DFT results

Rh [Fm-3m] / BLYP / near-Fermi-level density of states (DOS, window half-width ≈ 0.4 eV): 1.639 states/eV per atom
L12 AlCu3 [Pm-3m] / DFT-PBEsol / near-Fermi-level density of states (DOS, window half-width ≈ 0.4 eV): 0.297 states/eV per atom / Hill shear modulus: 53.15 GPa / Hill-averaged Young's modulus: 142.6 GPa / largest normal-mode wavenumber at the simulation cell's Brillouin-zone center: 302.6 cm-1 / ΔH_mix from the Fm-3m end members Cu and Al: -190.8 meV per atom / VRH Poisson's ratio: 0.342; vs experimental value: AlCu3 (bcc, Im-3m): Young's modulus 81.4 GPa (polycrystal, 873 K)
rock salt NbC / DFT-r2SCAN / near-Fermi-level density of states (DOS, window half-width ≈ 0.4 eV): 0.351 states/eV per atom / unscreened plasma energy averaged over polarisation directions: 7.661 eV / directionally averaged resistivity–mean free path product: 7.148 10⁻¹⁶ Ω m²
tantalum vanadium boride TaV2B6 [R-3m, No. 166] / revTPSS / near-Fermi-level density of states (DOS, window half-width ≈ 0.4 eV): 0.419 states/eV per atom
rock salt ZrN [Fm-3m, No. 225] / DFT-r2SCAN / near-Fermi-level density of states (DOS, window half-width ≈ 0.4 eV): 0.314 states/eV per atom
intermetallic Y3Tl2Zn [P-3m1, No. 164] / DFT (LDA) / near-Fermi-level density of states (DOS, window half-width ≈ 0.4 eV): 0.677 states/eV per atom / mixing energy relative to YTl and YZn in the Pm-3m structure: 7.157 meV per atom
intermetallic Cd3Pb [Pm-3m, No. 221] / WC (remark: doubtful) / near-Fermi-level density of states (DOS, window half-width ≈ 0.4 eV): 0.413 states/eV per atom
rock-salt ScS [Fm-3m] / optB88-vdW / near-Fermi-level density of states (DOS, window half-width ≈ 0.4 eV): 0.498 states/eV per atom
face-centered cubic Li / DFT-PBE / near-Fermi-level density of states (DOS, window half-width ≈ 0.4 eV): 0.489 states/eV per atom / Hill shear modulus: 5.72 GPa / Hill-averaged Young's modulus: 15.09 GPa / elastic modulus C11: 16.44 GPa / elastic modulus C12: 12.65 GPa / elastic modulus C44: 11.47 GPa; vs experimental value: Li (Im-3m): shear modulus 4.4 GPa (Voigt-Reuss-Hill average of measured elastic constants); Li (bcc, Im-3m): Young's modulus 11 GPa (298 K)
intermetallic NbMo [Pm-3m, No. 221] / DFT (LDA) / near-Fermi-level density of states (DOS, window half-width ≈ 0.4 eV): 0.645 states/eV per atom / Hill shear modulus: 92.08 GPa / Hill-averaged Young's modulus: 245.4 GPa / largest normal-mode wavenumber at the simulation cell's Brillouin-zone center: 262.0 cm-1 / VRH Poisson's ratio: 0.333 / speed of sound (longitudinal, polycrystalline): 6.114 km s⁻¹
B2 MgRh / DFT-r2SCAN / near-Fermi-level density of states (DOS, window half-width ≈ 0.4 eV): 0.664 states/eV per atom
β′-MgAg / DFT-PBEsol / near-Fermi-level density of states (DOS, window half-width ≈ 0.4 eV): 0.284 states/eV per atom / largest normal-mode wavenumber at the simulation cell's Brillouin-zone center: 255.3 cm-1
SrLaBi [Imm2] / DFT-PBEsol / near-Fermi-level density of states (DOS, window half-width ≈ 0.4 eV): 1.070 states/eV per atom / mixing energy relative to Sr2Bi and La2Bi in the I4/mmm structure: 111.1 meV per atom
rock salt HfC / DFT-PBEsol / near-Fermi-level density of states (DOS, window half-width ≈ 0.4 eV): 0.151 states/eV per atom / unscreened plasma energy averaged over polarisation directions: 3.549 eV / directionally averaged resistivity–mean free path product: 27.08 10⁻¹⁶ Ω m²
AlB2-type HfB2 [P6/mmm] / DFT-PBEsol / near-Fermi-level density of states (DOS, window half-width ≈ 0.4 eV): 0.088 states/eV per atom / Hill shear modulus: 253.5 GPa / Hill-averaged Young's modulus: 577.2 GPa / elastic modulus C11: 622.8 GPa / elastic modulus C12: 69.41 GPa / elastic modulus C13: 136.3 GPa; vs experimental value: shear modulus 228 GPa, Young's modulus 500 GPa (AlB2 type)
ullmannite (NiSbS) / DFT (LDA) / near-Fermi-level density of states (DOS, window half-width ≈ 0.4 eV): 0.439 states/eV per atom